Calculated properties

Formula & Symmetry & Case & Method & Remark & Volume [Å³/atom] & measured \\
\hline
tetragonal YOCl & P4/nmm & - & r2SCAN+rVV10 & - & 16.7 & volume 16.75 Å³/atom (diffraction) \\
rhombohedral indium aluminum oxide (InAlO$_3$) & R3, #146 & under biaxial strain of -1.5% in the (0001) plane & DFT (PBEsol) & - & 11.0 & - \\
orthorhombic hafnium tin oxide (Hf$_3$SnO$_8$) & Cmmm, #65 & - & PET-OMat-S (machine-learned potential) & - & 11.0 & - \\
rhombohedral ordered Hf$_{0.5}$Zr$_{0.5}$C & R-3m, #166 & - & PET-OMat-S (machine-learned potential) & - & 12.8 & - \\
trigonal strontium manganese arsenide (SrMn$_2$As$_2$) & P-3m1, #164 & under biaxial strain of +1% in the (0001) plane & PET-OMat-S (machine-learned potential) & not the ground state & 21.5 & - \\
Ga4C & Pm-3m & - & MACE-MPA-0 (machine-learned potential) & - & 15.9 & - \\
rock-salt PbSe & Fm-3m & -1% biaxial strain in the (111) plane & MACE-MPA-0 (machine-learned potential) & - & 29.9 & unstrained PbSe (Fm-3m): volume 28.45 Å³/atom (120 K, diffraction) \\
orthorhombic ruthenium nickel silicide (RuNi$_3$Si$_8$) & Cmmm, #65 & - & DFT (PBEsol) & - & 13.5 & - \\
rhombohedral WSSe & R3m, #160 & - & GFN1-xTB (tight binding) & - & 17.5 & - \\
antifluorite dilithium telluride & - & - & PET-OMAD-S (machine-learned potential) & - & 22.3 & volume 22.93 Å³/atom (diffraction) \\
rhombohedral HfNbCN & R3m, #160 & uniaxial strain ε = -0.5% along [0001] & RPBE & - & 11.8 & - \\
orthorhombic barium strontium titanium oxide (Ba$_2$SrTi$_3$O$_9$) & Cmmm, #65 & under biaxial strain of -3% in the (001) plane & DFT (PBEsol) & - & 11.9 & - \\